DFT results

Crystal & Symmetry & System & Method & Remark & Result & experiment \\
\hline
hexagonal diamond tin & - & - & GGA-PBEsol & - & elastic stiffness constant C44 18.53 GPa; ν (Hill average) 0.272; Vickers hardness predicted by an empirical model 3.436 GPa; longitudinal wave velocity of the polycrystalline aggregate 3.583 km s⁻¹; polycrystalline transverse sound velocity 2.005 km s⁻¹; Debye temperature from elastic constants 203.5 K & Sn (I41/amd): Vickers hardness = 5 kgf/mm² (typical value), longitudinal speed of sound = 3.32 km/s (polycrystal, 295 K), transverse speed of sound = 1.67 km/s (298 K), Debye temperature = 200 K (compiled low-temperature limit); Sn (beta (white tin), I41/amd): Poisson's ratio = 0.33 \\
tetragonal ordered Ga₀.₅Al₀.₅P & P4̄m2, #115 & -1% (001) biaxial strain & GGA-PBEsol & - & K0 90 GPa & - \\
β-SrBr2 & Fm-3m & - & GGA-PBEsol & - & lowest q = 0 optical phonon frequency ν_opt (minus sign if imaginary) 107.6 cm^-1; directionally averaged lattice thermal conductivity κL at 300 K 1.544 W/mK; Tr(κL)/3 at 300 K with zero isotopic mass variance 1.547 W/mK & - \\
LiPGeO4 & I-4 & - & PET-MAD-S 1.6 (machine-learned potential) & - & lowest q = 0 optical phonon frequency ν_opt (minus sign if imaginary) -110.2 cm^-1 & - \\
antifluorite rubidium telluride & Fm3̄m, #225 & - & PBE+D3(BJ) & - & average electron effective mass 0.29 m_0 & - \\
magnesite (magnesium carbonate) & R3̄c, #167 & +0.8% (101̄0) biaxial strain & GGA-PBEsol & without LO-TO splitting & ω_max(Γ) 1444 cm^-1 & unstrained MgCO3 (R-3c): highest zone-centre phonon = 1446 cm⁻¹ (single crystal, Raman) \\
tetragonal TaVW₂ & P4/mmm, #123 & - & MACE-MPA-0 (machine-learned potential) & - & E_f 0.0 eV/atom & - \\
antiperovskite AlCTi₃ & - & -2.25% (001) biaxial strain & GGA-PBE & - & density of states within about 0.2 eV of the Fermi energy 0.615 states/eV per atom & - \\
antiperovskite ClNa₃O & - & +1.5% (001) biaxial strain & GGA-PBEsol & - & calculated Eg (direct) 1.995 eV & - \\
B2 AuLu & Pm-3m & - & GGA-PBEsol & - & elastic stiffness constant C44 47.80 GPa; ν (Hill average) 0.332; longitudinal wave velocity of the polycrystalline aggregate 3.322 km s⁻¹; polycrystalline transverse sound velocity 1.667 km s⁻¹; Debye temperature from elastic constants 201.5 K & - \\
galena (PbS) & Fm-3m & +1.5% biaxial strain in the (111) plane & GGA-PBEsol & - & ΔE vs. the undeformed cell 2.830 meV atom⁻¹; average of the two in-plane principal stresses (tension taken as positive) 1.201 GPa & - \\
cubic PbS₄Y₃ & Pm3̄m, #221 & - & PET-OMAD-S (machine-learned potential) & - & mean atomic volume 22 A^3/atom & - \\
gallium nitride & - & at a pressure of 8 GPa & GW (G0W0 from PBE) & - & calculated Eg (direct) 3.406 eV & GaN (hexagonal, P63mc) at ambient pressure: band gap = 3.4 eV \\
zinc-blende ZnSe & F-43m & -2.4% biaxial strain in the (001) plane, other dimensions held & GGA-PBEsol & - & ΔE vs. the undeformed cell 13.91 meV atom⁻¹; average of the two in-plane principal stresses (tension taken as positive) -3.889 GPa & - \\
Li3Ga2 & R-3m & - & PET-OMAD-S (machine-learned potential) & - & Hill shear modulus 30.53 GPa; Young's modulus (Voigt–Reuss–Hill average) 72.46 GPa; elastic stiffness constant C11 98.23 GPa; elastic stiffness constant C12 17.97 GPa; elastic stiffness constant C13 6.87 GPa; elastic stiffness constant C33 88.69 GPa & - \\
cubic InN₄Zr₃ & Pm3̄m, #221 & - & GGA-PBE & - & mean atomic volume 13 A^3/atom & - \\